- Li2Ba2BiSb (Imma), biaxially strained by +2% in the (001) plane: evGW@r²SCAN theoretical band gap 0.94 eV
- Se3Te2 (Cc), biaxially strained by +1.2% in the (001) plane: MGGAC electron effective mass 0.52 m_e
- Na2MoF6 (P-31m): PET-OMat-S (machine-learned potential) elastic constant C44 28.89 GPa, Poisson's ratio (Hill average) 0.284, longitudinal speed of sound in a polycrystal 4.669 km/s, transverse speed of sound in a polycrystal 2.562 km/s, elastic Debye temperature 351.0 K
- Pd4Ge (P-1): HSE06 (remark: doubtful: it includes the strain energy of another functional's geometry) formation energy -0.49 eV/atom
- GdRu2Si2 (I4/mmm): HSE06 theoretical band gap 0.00 eV
- Ir5CuAl4 (P4/mmm): rMS-RPBEl (remark: doubtful: it includes the strain energy of another functional's geometry) formation energy -0.76 eV/atom
- CaAu5Ge2 (Immm): PBEsol volume 19.5 Å³/atom
- Sr4CuAuAs2 (P4/mmm), ordering with P4/mmm symmetry, 67% of pairs unlike: PBEsol (remark: doubtful) density of states within about 0.4 eV of the Fermi level 0.310 states/eV per atom
- CdSn3TeSe3 (Amm2): optB88-vdW (remark: doubtful: it includes the strain energy of another functional's geometry) formation energy -0.47 eV/atom
- monoclinic benzene (C6H6), biaxially strained by +3% in the (001) plane: HSE06+D3 volume 9.8 Å³/atom [experiment: unstrained C6H6 (P21/c): volume 9.30 Å³/atom (298 K, diffraction)]
- fluorite-type PtSn2 (Fm-3m), -0.75% biaxial strain in the (111) plane: HISS+SOC density of states within about 0.2 eV of the Fermi level 0.267 states/eV per atom, mean Fermi velocity 9.440 10⁵ m/s, energy relative to the unstrained cell 1.365 meV/atom, mean in-plane stress, positive in tension -1.280 GPa
- ZrNbGe (I4/mmm): BEEF-vdW density of states within about 0.2 eV of the Fermi level 0.490 states/eV per atom
- CoPd3Pt3 (R3m), at the lattice parameters of CoPd3Ni3: PBEsol density of states within about 0.2 eV of the Fermi level 1.284 states/eV per atom, spin polarisation near the Fermi level -0.69 %, largest spin moment on one atom 1.742 μB
- Au2Ag2Sn3 (Amm2): HSE03 density of states within about 0.2 eV of the Fermi level 0.308 states/eV per atom
- KNaAl2Ge2 (P4mm), external pressure of 4 GPa: PET-OMAD-S (machine-learned potential) (remark: without LO-TO splitting) highest zone-center phonon 341 cm-1
- Mg3HgZn2S6 (Cm): PBEsol formation energy -1.00 eV/atom
- Hf2PdN (Cmcm): r²SCAN lattice constant a 3.177 Å, lattice constant b 16.70 Å, lattice constant c 4.503 Å, density 13.27 g/cm³, mean distance to the nearest neighbour 2.356 Å, shortest distance from Pd to its first shell of neighbours 2.712 Å
- Rh6CoNiAl8 (I4/mmm), -1.5% biaxial strain in the (001) plane: r²SCAN lattice constant a 4.122 Å, lattice constant c 23.74 Å, density 7.827 g/cm³, mean distance to the nearest neighbour 2.524 Å, shortest distance from Ni to its first shell of neighbours 2.477 Å, longest distance from Ni to its first shell of neighbours 2.477 Å
- CaSi4O4 (I41/amd): PBEsol (remark: doubtful: two programs disagree under PBEsol) formation energy -1.16 eV/atom
- MnCo2Pd (P3m1): HSE06 magnetic moment 2.11 μB/atom
- Mg2Ga2S5 (P-3m1), biaxially strained by +1% in the (0001) plane: sX-LDA volume 19.6 Å³/atom
- SnGe12Si3 (Pm): GFN1-xTB (tight binding) volume 24.3 Å³/atom
- Al4SeS3 (Cm): rev-vdW-DF2 volume 22.7 Å³/atom
- Ti6CrSb2 (Amm2): PBEsol lattice constant a 3.377 Å, lattice constant b 12.60 Å, lattice constant c 7.257 Å, density 6.267 g/cm³, mean distance to the nearest neighbour 2.635 Å, shortest distance from Sb to its first shell of neighbours 2.819 Å
- HfRu2TiN2 (Pm): SevenNet-l3i5 (machine-learned potential) formation energy -0.66 eV/atom
- Pt2NiAgAl8 (P2/m): MACE-MPA-0 (machine-learned potential) formation energy -0.40 eV/atom
- Sc3CoAg2 (P4/mmm), biaxially strained by +1.5% in the (001) plane: PBEsol magnetic moment 0.08 μB/atom
- Nb4Mo2Co7 (R3m), (0001) biaxial strain, ε_∥ = +3.6%, ε_⊥ = 0: PBEsol density of states within about 0.4 eV of the Fermi level 1.307 states/eV per atom, spin polarisation near the Fermi level -8.41 %, largest spin moment on one atom 1.307 μB, mean in-plane stress, positive in tension 17.31 GPa
- Ba4RhP (C2/m), biaxially strained by -0.8% in the (001) plane: PBEsol volume 44.7 Å³/atom
- Hf3GaN2 (Immm): revTPSS (remark: doubtful: it includes the strain energy of another functional's geometry) formation energy -1.09 eV/atom
- Sc3Y2Ga2N7 (R3m), biaxially strained by +2.4% in the (0001) plane: PBEsol hole mass (harmonic mean over directions) 0.506 m_e, energy relative to the unstrained cell 17.10 meV/atom, mean in-plane stress, positive in tension 9.686 GPa
- Au2N4TeSe (P-1), ordering with P-1 symmetry, 67% of pairs unlike: r²SCANh (remark: doubtful: it includes the strain energy of another functional's geometry) energy relative to the P1 order -3.497 meV/atom